Computed values

formula  symmetry  system  functional  remark  result  experiment
manganese copper iron fluoride (MnCu$_{6}$Fe$_{2}$F$_{18}$)  P321  -  r²SCAN  -  largest spin moment on one atom 4.570 μB  -
manganese(II) bromide  C2/m  ε$_{biax}$ = +0.8% in the (001) plane  LDA  -  largest spin moment on one atom 4.744 μB  unstrained MnBr2 (CdI2 type, P-3m1): ordered moment = 5 μB (for Mn)
Gd-Au-Ga compound Gd$_{3}$Au$_{6}$Ga$_{2}$  Im$\bar{3}$m  -  PBE+U  -  largest spin moment on one atom 6.990 μB  -
cubic SRO  Pm$\bar{3}$m  -  PBE  -  largest spin moment on one atom 1.212 μB  SrRuO3 (perovskite, Pnma): ordered moment = 1.4 μB (for Ru, neutron diffraction)
tantalum vanadium molybdenum selenide (TaV$_{2}$MoSe$_{6}$)  R3  ε$_{biax}$ = +2.25% in the (0001) plane  revTPSS  doubtful  largest spin moment on one atom 2.058 μB  -
zircon-type gadolinium vanadate  -  ε$_{biax}$ = +2% in the (001) plane  PBE  -  largest spin moment on one atom 6.780 μB; energy relative to the unstrained cell 6.244 meV/atom; mean in-plane stress, positive in tension 3.674 GPa  -
rhombohedral bismuth ferrite  -  ε$_{biax}$ = +1% in the (0001) plane  PBE  -  largest spin moment on one atom 3.710 μB; energy relative to the unstrained cell 1.941 meV/atom; mean in-plane stress, positive in tension 2.677 GPa  BiFeO3 (R3c): ordered moment = 3.9 μB (for Fe, give or take 0.2, including the spin that spreads onto neighbouring oxygen, at 5 K, by inelastic neutron scattering, on a single crystal)
strontium iron oxide (Sr$_{3}$Fe$_{2}$O$_{5}$)  Immm  (001) biaxial strain, ε$_{∥}$ = +1%, ε$_{⊥}$ = 0  HSEsol  -  largest spin moment on one atom 3.355 μB  Sr3Fe2O5 (Immm): ordered moment = 2.76 μB (for Fe, at 1.4 K, by neutron diffraction, on a powder)
potassium sodium manganese fluoride (K$_{3}$NaMn$_{2}$F$_{8}$)  P$\bar{3}$m1  -  r²SCAN  -  largest spin moment on one atom 4.530 μB  -
potassium bismuth vanadium oxide (KBiVO$_{4}$)  R$\bar{3}$  -  r²SCAN  -  largest spin moment on one atom 0.980 μB  -
silver iron tantalum oxide (AgFeTaO$_{4}$)  P4$_{3}$22  -  PBE+U  -  largest spin moment on one atom 3.740 μB  -
molybdenum titanium telluride (MoTiTe$_{4}$)  P4/mmm  ε$_{biax}$ = -1.5% in the (001) plane  HSE06  -  largest spin moment on one atom 1.829 μB  -